| Crystal | Symmetry | Case | Theory | Atomic volume [Å^3/atom] | lab value |
|---|---|---|---|---|---|
| KAsF6 | R-3, no. 148 | - | DFT (r2SCAN) | 13.8 | volume = 14.17 Å³/atom (291 K, diffraction) |
| CaPdZnGa | R3m, no. 160 | - | DFT (r2SCAN) | 20.7 | - |
| Pb4GeTe5 | I4/mmm | - | DFT-PBEsol | 32.0 | - |
| InGa3N4 | R3m | - | DFT-PBEsol | 12.4 | - |
| HfV3C4 | Pmm2, no. 25 | - | PET-OMat-S (machine-learned potential) | 12.5 | - |
| CuPS | Pmn21, no. 31 | - | DFT (r2SCAN) | 16.1 | - |
| Y4Si3GeO14 | Pm, no. 6 | - | MACE-MPA-0 (machine-learned potential) | 13.6 | - |
| SiGe7 | P-4m2, no. 115 | P = 2 GPa | DFT (LDA) | 21.3 | - |
| TiNbIn2 | P4/mmm | - | DFT (r2SCAN) | 19.1 | - |
| MnP-type PdSi | Pnma | -2.4% biaxial strain in the (100) plane | DFT-PBEsol | 14.2 | unstrained PdSi (Pnma): volume = 14.51 Å³/atom (diffraction) |
| WIr3 | Pm-3m | - | DFT (LDA) | 14.1 | WIr3 (P63/mmc): volume = 14.35 Å³/atom (diffraction) |
| CsPOBrCl3 | P1, no. 1 | - | DFT (r2SCAN) | 29.5 | - |